First-principles data

DFT-HSE06 gives tetragonal barium sulfide BaS2 in I4/mcm a calculated band gap of 2.25 eV. When BaS2 (C2/c) is measured, the band gap is 2.72 eV (nanostructure, diffuse reflectance).
GW (G₀W₀@r2SCAN) predicts that tetragonal Cu2AlBSe4 in I-4 (-3% [001] uniaxial strain) has a calculated band gap of 2.16 eV.